- tetragonal GaBAs2 (P-4m2, tetragonal), at 3 GPa: DFT-PBEsol (remark: doubtful: two programs disagree under PBEsol) lattice thermal conductivity κ_L along c at 300 K 48.73 W/m·K
- orthorhombic CdIr3 (Imm2, orthorhombic): DFT-PBEsol mean density of states in a window of roughly ±0.4 eV centred on E_F 0.724 states/eV per atom, highest zone-center phonon frequency of the computed cell 231.9 cm-1
- PdPtF6 (R-3), -1% uniaxial strain along [0001]: DFT-HSE06 (remark: doubtful: it relaxed to a cell whose proportions differ from the given one's by over 8%) average volume per atom 14.7 Å^3/atom; vs lab value: unstrained PdPtF6 (R-3): volume 13.11 Å³/atom (diffraction)
- hexagonal CaRh3InGe (P-6m2, hexagonal): PET-OMAD-S (machine-learned potential) (remark: without LO-TO splitting) highest phonon wavenumber at q = 0 (without LO–TO splitting) 274 cm-1
- orthorhombic MgZrCo (Cmcm, orthorhombic), at 9 GPa: DFT-HSE06 mean density of states in a window of roughly ±0.2 eV centred on E_F 0.483 states/eV per atom
- monoclinic TiNbMoSi6 (P2, monoclinic): DFT-HSE06 computed electronic band gap 0.00 eV
- triclinic MgGa2Se3Te (P1, triclinic), under uniaxial strain of +0.75% in the [010] direction: DFT-r2SCAN lowest ω_opt(Γ) (< 0 if imaginary) 70.43 cm-1, ⟨ε_∞⟩ 6.284, mean long-wavelength refractive index 2.507
- trigonal HgSiSbH (P3m1, trigonal): DFT (LDA) (remark: doubtful: it relaxed to a cell whose proportions differ from the given one's by over 8%) average volume per atom 23.6 Å^3/atom
- monoclinic Pb2Ge3C (Cm, monoclinic), lattice fixed to that of Sn2Ge3C: r2SCAN+SOC mean density of states in a window of roughly ±0.2 eV centred on E_F 0.081 states/eV per atom
- tetragonal Ti2NiAl8 (P4/mmm, tetragonal): MACE-MPA-0 (machine-learned potential) (remark: without LO-TO splitting) highest phonon wavenumber at q = 0 (without LO–TO splitting) 354 cm-1
- Se2Te (C2): rVV10 (remark: doubtful: it relaxed to a cell whose proportions differ from the given one's by over 8%) average volume per atom 29.4 Å^3/atom
- Ru2Al3 (P-3m1): optB88-vdW mean density of states in a window of roughly ±0.2 eV centred on E_F 0.389 states/eV per atom
- CsAlS2 (Ama2): DFT-r2SCAN static dielectric constant ε_0 7.3
- B20 cobalt monosilicide: GFN1-xTB (tight binding) (remark: without LO-TO splitting) highest phonon wavenumber at q = 0 (without LO–TO splitting) 411 cm-1; vs lab value: highest zone-centre phonon 423.4 cm⁻¹ (B20 cubic, single crystal, 40 K, inelastic neutron scattering)
- trigonal InAl3P3Bi (P3m1, trigonal): DFT-HSE06 computed electronic band gap 0.33 eV
- monoclinic Cd3PBrI2 (Pm, monoclinic), +1.5% strain along the [010] axis, no transverse cell relaxation: DFT-PBEsol total energy per atom referenced to zero strain 1.041 meV per atom, uniaxial stress (+ tensile, − compressive) 0.646 GPa
- orthorhombic MgHgBeS3 (Imm2, orthorhombic), biaxial ε_∥ = -4.5%, (001) plane: PET-OMAD-S (machine-learned potential) total energy per atom referenced to zero strain 20.50 meV per atom, direction-averaged in-plane stress σ_ip (positive for tension) -3.779 GPa
- AgCdPO4 (I-4): GW (G0W0 from r2SCAN) computed electronic band gap 3.76 eV
- orthorhombic EuMnSbF (Pmmn, orthorhombic): DFT-r2SCAN net magnetization 0.00 μ_B/atom
- Ba2HgTe2F2 (P-4m2): DFT-PBEsol bulk modulus K 42 GPa
- Hf6Mo2WPd3 (Cmmm): r2SCAN+SOC average volume per atom 18.1 Å^3/atom
- ZrSi2N4 (R3m): DFT-HSE06 computed electronic band gap 3.19 eV
- monoclinic Cs2HgPo2 (C2/m, monoclinic): PBEsol+D3 computed minimum direct band gap 1.038 eV
- rock-salt scandium nitride: DFT (LDA) ν (Hill average) 0.194, polycrystalline longitudinal sound velocity 10.15 km s⁻¹, aggregate shear-wave velocity V_S 6.256 km s⁻¹, elastic-constant Debye temperature T_D 928.0 K; vs lab value: Debye temperature 721 K
- CsRbHgGeSe4 (I222): DFT-PBEsol ⟨ε_∞⟩ 5.999, mean long-wavelength refractive index 2.449
- rhombohedral Ni2PtAg3Bi6 (R-3, rhombohedral), biaxial ε_∥ = +0.5%, (0001) plane: DFT-PBEsol average volume per atom 22.7 Å^3/atom
- trigonal InAl5AsSb5 (P3m1, trigonal), biaxial ε_∥ = -1.5%, (11-20) plane: DFT-PBEsol total energy per atom referenced to zero strain 4.452 meV per atom, direction-averaged in-plane stress σ_ip (positive for tension) -1.653 GPa
- trigonal Sr2CoZnO2Se2 (P3m1, trigonal): PBEsol+SOC (remark: not the ground state) net magnetization 0.37 μ_B/atom
- orthorhombic Pt2PdGa (Fmmm, orthorhombic): MACE-MPA-0 (machine-learned potential) formation enthalpy -0.47 eV per atom
- monoclinic CaP4 (P21/c, monoclinic): DFT-PBEsol (remark: doubtful: the gap is so narrow that the bands may be inverted) average electron effective mass 0.72 m₀
- monoclinic Pb2HgSn3Se6 (C2/m, monoclinic), under uniaxial strain of -1% in the [010] direction: DFT-PBEsol (remark: without LO-TO splitting) highest phonon wavenumber at q = 0 (without LO–TO splitting) 151 cm-1
- orthorhombic CsRbTe2 (Pmc21, orthorhombic), biaxial ε_∥ = -2%, (001) plane: DFT-HSE06 computed electronic band gap 1.66 eV